Computed values

In experiments on Si (Fd-3m), the volume is 20.02 Å³/atom (diffraction). With PET-OMAD-S (machine-learned potential), we obtain for diamond cubic Si (Fd3̄m) a volume of 20.1 Å³/atom.
Calculations on Ga4B2Sb3P3 (P1) with DFT-LDA yield a volume of 19.6 Å³/atom.
Calculations on ordered Sn₀.₂₅Si₀.₇₅ (Fmm2) with MACE-MPA-0 (machine-learned potential) yield a volume of 25.2 Å³/atom.
Experimentally, GeO2 (P3221) has a volume of 13.54 Å³/atom (298 K, diffraction). With DFT (PBE), we obtain for quartz-type GeO₂ a volume of 14.4 Å³/atom.
Calculations on HfZrN2 (P4/mmm) with DFT (PBEsol) yield a volume of 11.6 Å³/atom.
Calculations on ordered Hg₀.₅Zn₀.₅Te (P4̄m2) with DFT (PBE) yield a volume of 32.8 Å³/atom.
Calculations on ordered Cd₀.₂₅Mg₀.₇₅O (Amm2) with DFT-LDA yield a volume of 13.3 Å³/atom.
As measured, WN (P-6m2) has a volume of 10.23 Å³/atom (diffraction). With PET-OMat-S (machine-learned potential), we obtain for WN (P6₃mc) a volume of 11.9 Å³/atom.
With DFT (PBEsol), we obtain for Cu₄OS (P4̄3m) a volume of 15.5 Å³/atom.
Calculations on InAlO₃ (Cm) with DFT (PBEsol) yield a volume of 11.1 Å³/atom.
Experimentally, GaN (P63mc) has a volume of 11.52 Å³/atom (diffraction). With DFT (PBEsol), we obtain for rocksalt GaN a volume of 9.4 Å³/atom.
With PBE+D3(BJ), we obtain for HfSeTe (P3m1) a volume of 26.4 Å³/atom.
Calculations on ordered Mo₀.₅W₀.₅S₂ (Cm) with PBE+D3(BJ) yield a volume of 17.3 Å³/atom.
With PBE+D3(BJ), we obtain for AlIn5Ga2Te3Se5 (Pm) a volume of 29.6 Å³/atom.
With PBE+D3(BJ), we obtain for Sn₃Hf₃S₆Te₅Se (P31m) a volume of 25.8 Å³/atom.
Measurements on AgInSe2 (I-42d) find a volume of 27.27 Å³/atom (diffraction). Calculations on chalcopyrite AgInSe₂ (I4̄2d) with DFT (PBE) yield a volume of 29.0 Å³/atom.
Calculations on HfZr2Ti2N5 (Immm) with DFT (PBEsol) yield a volume of 10.8 Å³/atom.
Calculations on PTaC₂ (R3m) with PET-OMAD-S (machine-learned potential) yield a volume of 11.5 Å³/atom.
In the lab, FeSe (P63/mmc) shows a volume of 17.06 Å³/atom (diffraction). With CHGNet 0.3.0 (machine-learned potential), we obtain for hexagonal FeSe (P63/mmc) a volume of 16.0 Å³/atom.
With SevenNet-0+D3(BJ) (machine-learned potential), we obtain for KRb₃Ni₂O₄ (Amm2) a volume of 21.8 Å³/atom.
Calculations on RbAlGeO4 (P63) with MACE-MPA-0 (machine-learned potential) yield a volume of 16.7 Å³/atom.
Experimentally, PbTiO3 (P4mm) has a volume of 12.68 Å³/atom (298 K, diffraction). Calculations on tetragonal perovskite PbTiO₃ with DFT (PBE) (remark: doubtful: it relaxed to a cell whose proportions differ from the given one's by over 8%) yield a volume of 14.1 Å³/atom.
With r2SCAN+D3(BJ), we obtain for BiSbSeTe₂ (P2/m) a volume of 31.9 Å³/atom.
In the lab, Co (Fm-3m) shows a volume of 11.13 Å³/atom (291 K, diffraction). Calculations on face-centered cubic Co with DFT (PBE) yield a volume of 10.9 Å³/atom.